Calculated properties

PBE+U gives triclinic KMnSe<sub>2</sub>O<sub>8</sub> in P-1 a largest local magnetic moment (spin contribution) of 3.890 Bohr magnetons.
r2SCAN+rVV10 predicts that an isolated sheet of H<sub>2</sub>FeO<sub>2</sub> (-1% biaxial strain in its plane) has a computed band gap of 0.00 eV.
MACE-MPA-0 (machine-learned potential) gives monoclinic MnSnN<sub>2</sub> in C2/m a formation energy of 0.24 eV atom⁻¹.
RPBE gives C15 HfV<sub>2</sub> in Fd-3m an average volume per atom of 16.8 A^3/atom. In the lab, HfV2 (Fd-3m) shows a volume of 16.97 Å³/atom (diffraction).
DFT-LDA gives B2 TmCd (remark: without LO-TO splitting) an ω<sub>max</sub>(Γ) of 114 cm-1.
PET-MAD-S 1.6+D3(BJ) (machine-learned potential) gives GeC in F-43m (on the lattice of SiC) a longitudinal wave velocity of the polycrystalline aggregate of 9.331 km/s, a polycrystalline shear wave velocity of 5.173 km/s and a Debye temperature from elastic constants of 790.1 K.
optB88-vdW gives rhombohedral Ga<sub>2</sub>Al<sub>3</sub>As<sub>5</sub> in R3m a formation energy of -0.51 eV atom⁻¹.
MACE-MPA-0 (machine-learned potential) predicts that P2FeGaO6 in R3m has an average volume per atom of 13.5 A^3/atom.
HSE06@PBE gives tetragonal Ba<sub>2</sub>ZrPbO<sub>6</sub> in P4/mmm a computed band gap of 1.29 eV.
DFT-LDA predicts that monoclinic PtReS<sub>4</sub> in P2/m has a mean density of states in a window of roughly ±0.2 eV centred on E<sub>F</sub> of 0.551 states/eV per atom.
DFT-LDA predicts that rhombohedral Ga<sub>2</sub>SeTe<sub>2</sub> in R-3m has a mean density of states in a window of roughly ±0.2 eV centred on E<sub>F</sub> of 0.396 states/eV per atom.
r2SCAN+rVV10 predicts that Sn6C5Ge in P3m1 has a mean density of states in a window of roughly ±0.4 eV centred on E<sub>F</sub> of 0.157 states/eV per atom.
GGA-PBEsol predicts that monoclinic HfZr<sub>2</sub>Nb<sub>2</sub>N<sub>5</sub> in Cm (-3% uniaxial strain along [010]) (remark: doubtful) has an E<sub>strain</sub> of 13.11 meV/atom.
PBE0@PBE predicts that monoclinic HfMoO<sub>5</sub> in Pm (+3% uniaxial strain along [100], other dimensions held) has a computed minimum direct energy gap of 3.748 eV.
vdW-DF predicts that tetragonal RuNiAl<sub>2</sub> in P4/mmm (at 6 GPa) has a computed band gap of 0.00 eV.
GGA-PBE predicts that TaNbN2 in Pmc21 has a computed band gap of 0.00 eV.
GGA-PBE gives tetragonal PbTiO3 in P4mm (remark: doubtful: it relaxed to a cell whose proportions differ from the given one's by over 8%) a formation energy of -2.32 eV atom⁻¹. As measured, it has a formation enthalpy of -1191 kJ/mol (single crystal, 298 K, Knudsen effusion mass spectrometry with DSC heat capacities).
GGA-PBE gives monoclinic NbMoAs<sub>4</sub> in Cm (+1.2% uniaxial strain along [010]) an average volume per atom of 17.9 A^3/atom.
GGA-PBEsol gives Ag2Li2Ta3NbO12 in R3 (-0.8% biaxial strain in the (0001) plane) an E<sub>strain</sub> of 1.214 meV/atom and an average in-plane stress (σ<sub>xx</sub> + σ<sub>yy</sub>)/2 (tensile > 0) of -1.839 GPa.
GGA-PBE gives FeAl in Pm-3m a mean density of states in a window of roughly ±0.2 eV centred on E<sub>F</sub> of 1.098 states/eV per atom, a mean magnitude of the group velocity on the Fermi surface of 3.074 10⁵ m/s, a spin polarization near the Fermi level of -78.05 % and a largest local magnetic moment (spin contribution) of 0.814 Bohr magnetons. When it is measured, the ordered moment is 0 μB (for Fe).
GGA-PBE predicts that tetragonal Ta<sub>2</sub>PbSiGe<sub>4</sub> in P-42m (+1% biaxial strain in the (001) plane) has a length of lattice vector a of 6.053 angstrom, a cell parameter along the c axis of 5.875 angstrom, a D<sub>calc</sub> of 6.847 g/cm³, a ⟨d<sub>NN</sub>⟩ of 2.528 angstrom, a shortest center-to-vertex distance in the Pb coordination polyhedron of 2.873 angstrom and a longest Pb bond length in the first coordination shell of 2.873 angstrom.
GGA-PBEsol predicts that InAlP2 in P-4m2 (+1% biaxial strain in the (001) plane) has a computed minimum direct energy gap of 1.311 eV. In the lab, Al0.5In0.5P (alloy, F-43m) shows a smallest direct gap of 2.69 eV (film, 5 K).
GGA-PBEsol predicts that rhombohedral Pb<sub>3</sub>Ge<sub>2</sub>Se<sub>5</sub> in R-3m has a formation energy of -0.40 eV atom⁻¹.
GGA-PBEsol gives trigonal Hg<sub>2</sub>SeTe in P3m1 (-2.4% uniaxial strain along [11-20]) a length of lattice vector a of 4.493 angstrom, a cell parameter along the c axis of 7.371 angstrom, a D<sub>calc</sub> of 7.982 g/cm³, a ⟨d<sub>NN</sub>⟩ of 2.693 angstrom, a shortest center-to-vertex distance in the Te coordination polyhedron of 2.787 angstrom and a longest Te bond length in the first coordination shell of 2.826 angstrom.
r2SCAN+rVV10 predicts that hexagonal Mo<sub>3</sub>AlC<sub>2</sub> in P6<sub>3</sub>/mmc (-1.2% biaxial strain in the (0001) plane) has a mean density of states in a window of roughly ±0.4 eV centred on E<sub>F</sub> of 0.725 states/eV per atom.
GGA-PBEsol gives rhombohedral Sb<sub>3</sub>Ga<sub>2</sub>P<sub>3</sub>As<sub>2</sub> in R3m a D<sub>calc</sub> of 4.661 g/cm³, a ⟨d<sub>NN</sub>⟩ of 2.491 angstrom, a length of lattice vector a of 3.862 angstrom, a cell parameter along the c axis of 61.84 angstrom and an average Sb-site bond length (4 nearest neighbors) of 2.816 angstrom.
LAK gives Fe4Co2PtNi in C2/m a mean density of states in a window of roughly ±0.2 eV centred on E<sub>F</sub> of 0.843 states/eV per atom, a spin polarization near the Fermi level of -70.04 % and a largest local magnetic moment (spin contribution) of 3.053 Bohr magnetons.
r2SCAN+D3(BJ) gives cubic SnO<sub>2</sub> in Fd-3m an average volume per atom of 28.3 A^3/atom. In the lab, SnO2 (P42/mnm) shows a volume of 11.92 Å³/atom (diffraction).
MS2 predicts that an isolated sheet of HfZrO<sub>3</sub>Te (remark: doubtful) has a conduction band minimum below the vacuum level of 4.13 eV.
PBE+D3(BJ) predicts that trigonal In4TeSeS2 in P3m1 has a B<sub>0</sub> of 27 GPa.
GGA-PBE predicts that tetragonal MnCoNiAl in P4mm (+0.75% shear strain between [110] and [001]) has a magnetization M of 1.14 μB/atom. When unstrained MnCoNiAl (alloy, Pm-3m) is measured, the saturation moment per atom is 1.175 μB (5 K, magnetisation isotherm to 50 kOe).
MACE-MPA-0 (machine-learned potential) gives trigonal MnFe<sub>2</sub>Co in P3m1 a lowest optical-branch frequency at the BZ center (negative for an imaginary mode) of 87.09 cm-1.